Q: What does DFT-PBEsol give for orthorhombic Ga2AlP2Sb (Imm2) (on the lattice of Ga2AlAs2Sb)?
A: The mean nearest-neighbor separation is 2.490 Å and the ⟨d⟩ from the P site to its 4 NNs is 2.461 Å.

Q: What does PET-OMat-S (machine-learned potential) give for trigonal PtNiGe (P3m1)?
A: The G_VRH is 35.95 GPa, the Hill-averaged Young's modulus is 99.54 GPa, the elastic stiffness c11 is 239.6 GPa, the elastic stiffness c12 is 155.3 GPa, the elastic stiffness c13 is 116.3 GPa and the elastic stiffness c33 is 136.4 GPa.

Q: What does DFT-PBE give for orthorhombic BFN (Ba2FeNbO6) (Amm2) (-0.5% biaxial strain in the (001) plane)?
A: The N(E) within ~0.2 eV of EF is 0.237 states/eV per atom, the spin polarization near the Fermi level is -54.17 %, the largest single-site spin moment (m_max) is 3.565 Bohr magnetons, the E_strain is 0.652 meV/atom and the half-trace of the in-plane stress tensor (compression negative) is -1.205 GPa.

Q: What does DFT-PBEsol give for Ga2Al2GeO8 (C2/m)?
A: The theoretical minimum direct band gap is 3.024 eV.

Q: What does rigid-ion Morse (force field) give for tetragonal ordered BaZr0.5Ti0.5O3 (P4/mmm) (-2.4% biaxial strain in the (100) plane)?
A: The E_strain is 18.32 meV/atom and the half-trace of the in-plane stress tensor (compression negative) is -9.236 GPa.

Q: What does DFT-r2SCAN give for tetragonal Li2SrSnS4 (I-42m) (at 1 GPa)?
A: The theoretical band-gap energy is 2.99 eV.
Measurements on Li2SrSnS4 (I-42m) at ambient pressure find a band gap of 3.1 eV (powder, optical absorption edge).

Q: What does DFT-PBEsol give for orthorhombic ordered Ni2Hf0.5Zr0.5Si2 (Cmmm)?
A: The unit-cell parameter a is 5.266 Å, the unit cell dimension b is 9.613 Å, the unit-cell parameter c is 5.264 Å, the ρ_calc is 7.688 g/cc, the mean nearest-neighbor separation is 2.369 Å and the shortest center-to-vertex distance in the Zr coordination polyhedron is 2.872 Å.

Task: estimate the DFT (LDA) result for tetragonal ordered Ta0.5Nb0.5Ru3 (P4/mmm) (+0.8% biaxial strain in the (001) plane).
Answer: unit-cell parameter a 3.852 Å, unit-cell parameter c 7.573 Å, ρ_calc 13.01 g/cc, mean nearest-neighbor separation 2.701 Å, shortest center-to-vertex distance in the Nb coordination polyhedron 2.701 Å and longest Nb–X distance (X = first-shell neighbor) 2.724 Å

Task: estimate the EAM (force field) result for orthorhombic AgAl (Pmmn) (+2.4% biaxial strain in the (010) plane) (remark: doubtful: it relaxed to a cell whose proportions differ from the given one's by over 8%).
Answer: lowest zone-center optical phonon frequency (negative if imaginary) 86.02 cm⁻¹

Q: What does DFT-PBEsol give for hexagonal LaCrGe3 (P63/mmc) (-3% biaxial strain in the (0001) plane, other dimensions held)?
A: The net magnetic moment μ is 0.24 μB per atom.
Experiment gives unstrained LaCrGe3 (hexagonal, P63/mmc) a saturation moment per atom of 0.25 μB.

Task: estimate the PET-OMat-S (machine-learned potential) result for tetragonal ordered GeSe0.5Te0.5 (P4/mmm) (at 1.5 GPa).
Answer: G_VRH 31.69 GPa, Hill-averaged Young's modulus 79.69 GPa, elastic stiffness c11 96.44 GPa, elastic stiffness c12 62.13 GPa, elastic stiffness c13 5.94 GPa and elastic stiffness c33 151.9 GPa

Q: What does DFT-PBEsol give for tetragonal CoPtAl2 (P4/mmm)?
A: The net magnetic moment μ is 0.18 μB per atom.